Computed values

r2SCAN predicts that TiNbRh$_2$Cu in Ama2 has a density of states within about 0.4 eV of the Fermi level of 0.708 states/eV per atom.

SOGGA gives FeRhPtAu$_5$ in Pmm2 a net magnetic moment of 0.53 μB per atom.

MACE-MPA-0 (machine-learned potential) predicts that Ti2TaMn3 in P4/mmm has a volume of 13.6 Å³ per atom.

SevenNet-l3i5 (machine-learned potential) predicts that Fe4CoTl5 in P4/mmm (remark: without LO-TO splitting) has a highest zone-center phonon frequency of 164 cm⁻¹.

r²SCAN50 predicts that In$_3$GaAs$_4$ in Amm2 (+1.5% biaxial strain in the (001) plane) has a volume of 27.9 Å³ per atom.

HSE12s predicts that WRu$_3$CoSi$_5$ in P4mm (+1.2% biaxial strain in the (001) plane) has a density of states within about 0.2 eV of the Fermi level of 0.395 states/eV per atom, an energy relative to the unstrained cell of 5.952 meV/atom and a mean in-plane stress, positive in tension of 6.271 GPa.

PBEsol predicts that Cs$_4$Mg$_2$Cd$_2$Sb$_3$As in Fmm2 has a volume of 34.1 Å³ per atom.

PBEsol gives UCo$_3$ in R-3m (+3% biaxial strain in the (0001) plane) a density of states within about 0.4 eV of the Fermi level of 1.744 states/eV per atom, an energy relative to the unstrained cell of 29.17 meV/atom and a mean in-plane stress, positive in tension of 11.58 GPa.

r2SCAN gives La$_8$Sb$_3$As$_2$S$_3$ in C2/m (+1% uniaxial strain along [001]) a volume of 30.5 Å³ per atom.

GAM gives ZnInAlTe$_4$ in I-4 a hole mass (harmonic mean over directions) of 0.281 m_e.

HSE06 predicts that LaPt$_3$B in P4mm has a bulk modulus of 177 GPa.

MACE-MPA-0 (machine-learned potential) predicts that Y$_4$In$_2$O in P2$_1$/m has a formation energy of -1.19 eV per atom.

HSE06 predicts that Sc$_2$CuAgO$_4$ in C2/m (at 1.5 GPa) has a computed band gap of 3.66 eV.

MS2 gives Ga2Se2Te in I41md (+1% biaxial strain in the (100) plane, other dimensions held) (remark: doubtful) a mean electron effective mass of 0.42 electron masses.

SevenNet-l3i5 (machine-learned potential) gives Ca$_4$CoNi$_3$Ga$_8$ in Cm a formation energy of -0.49 eV per atom.

PBEsol gives Ni8In in I4/mmm (no spin) a volume of 11.3 Å³ per atom.

v2-sregTM gives TiMoPt$_4$ in Pmmm a density of states within about 0.2 eV of the Fermi level of 0.611 states/eV per atom.

GFN1-xTB (tight binding) predicts that orthorhombic Mo2S8TiW in Imm2 (uniaxial strain ε = +2.4% along [001]) has a density of states within about 0.4 eV of the Fermi level of 0.320 states/eV per atom.

LAK gives PbHg$_2$ZnTe$_4$ in R3m (remark: doubtful: it includes the strain energy of another functional's geometry) a formation energy of -0.20 eV per atom.

HSE06 gives bismuth monotelluride in F-43m (remark: doubtful: it includes the strain energy of another functional's geometry) a formation energy of 0.27 eV per atom. In the lab, BiTe (P-3m1) shows a formation enthalpy of -34 kJ/mol, or -0.1762 eV/atom (298 K, EMF of concentration cells).

rSCAN predicts that Hf3TiS8 in R-3m has a computed smallest direct gap of 0.868 eV.

PBEsol gives Ca$_2$MoO$_5$ in C2 (-2.25% biaxial strain in the (001) plane, other dimensions held) an energy relative to the unstrained cell of 8.960 meV/atom and a mean in-plane stress, positive in tension of -4.013 GPa.

DD-r²SCANH gives C$_3$BrN in P2$_1$/m a computed smallest direct gap of 6.424 eV.

r2SCAN gives Co2Pt5Ni3 in C2/m (+0.8% biaxial strain in the (001) plane) a net magnetic moment of 0.87 μB per atom.